[r2SCAN] ordered Ag2MgIn0.125Ga0.875F7 (C2/m, No. 12): mean atomic volume = 13.0 Å³/atom
[r2SCAN] Ce3Ni2Sn7 (Cmmm): mean atomic volume = 24.1 Å³/atom [expt.: volume 23.71 Å³/atom (diffraction)]
[r2SCAN+rVV10] CuAu-type In0.5Ga0.5As: mean atomic volume = 25.2 Å³/atom
[r2SCAN] HoZrPt6 (P4/mmm, No. 123): mean atomic volume = 16.6 Å³/atom
[r2SCAN+rVV10] TmMg2Sn (P4/mmm, No. 123): mean atomic volume = 22.9 Å³/atom
[r2SCAN] Ba2VS4 (Pnma, No. 62): mean atomic volume = 27.1 Å³/atom
[r2SCAN] Hf4N (Pmna, No. 53): mean atomic volume = 18.4 Å³/atom
[r2SCAN+rVV10] NASICON-type NaHf2(AsO4)3: mean atomic volume = 15.3 Å³/atom
[r2SCAN] Dy2NiIr (P21/m): mean atomic volume = 20.4 Å³/atom
[r2SCAN] HfCoIn (Cmcm, No. 63): mean atomic volume = 18.3 Å³/atom
[r2SCAN+rVV10] Pt2Au3 (R-3m, No. 166): mean atomic volume = 16.4 Å³/atom
[HSE06] spinel ZnIn2O4 (Fd-3m): mean atomic volume = 12.7 Å³/atom